First-principles data

* Ti2Ag [I4/mmm]: OFR2 formation energy -0.06 eV atom⁻¹; vs measured: formation enthalpy -6.901 kJ/mol (powder, direct synthesis calorimetry)
* monoclinic CdMgS₃SeZn₂ [No. 8]: PBEsol mh* (harmonic average over directions) 0.397 m₀, Hill-averaged shear modulus GH 23.17 GPa, Hill Young's modulus EH 62.13 GPa, ω_max(Γ) of the simulation cell 358.9 1/cm, formation energy referenced to the I4̄2m phases of MgCdZn₂Se₄ and MgCdZn₂S₄ 4.064 meV per atom, ν (Hill average) 0.341
* ZrTi2N [C2/m]: HSE06 D(E) averaged from about 0.4 eV below to about 0.4 eV above EF 0.357 states/eV per atom
* Zr4Bi3AsSe4 [Cm]: PET-OMAD-S (machine-learned potential) transverse acoustic velocity vT in polycrystalline form 1.934 km/s, Debye temperature derived from elastic moduli 226.5 K
* tetragonal OSbTaY [No. 129]: PBEsol+U D(E) averaged from about 0.2 eV below to about 0.2 eV above EF 0.553 states/eV per atom
* tetragonal Al₂FeIr₂PdTi₂ [No. 115], biaxially strained by -2% in the (001) plane: PBEsol+DMFT calculated VBM–CBM gap 0.00 eV
* tetragonal Ru₂Sc₃Si [No. 123]: HSE06 D(E) averaged from about 0.2 eV below to about 0.2 eV above EF 0.296 states/eV per atom
* orthorhombic C₃GeSi₃Sn [No. 38]: HSE06 D(E) averaged from about 0.2 eV below to about 0.2 eV above EF 0.057 states/eV per atom
* trigonal HfSSe [No. 156], 0.5 GPa: r2SCAN+D3(BJ) lowest zone-centre optic mode frequency (negative when imaginary) 20.05 1/cm
* tetragonal Bi₂K₂MgSr [No. 115]: PBEsol calculated smallest direct gap 0.573 eV
* rhombohedral BaIPSr [No. 160]: PBEsol total (electronic + ionic) dielectric constant 12.7
* monoclinic AsBiLa₃Sb [No. 15], 1.5 GPa: HSE06 D(E) averaged from about 0.4 eV below to about 0.4 eV above EF 0.103 states/eV per atom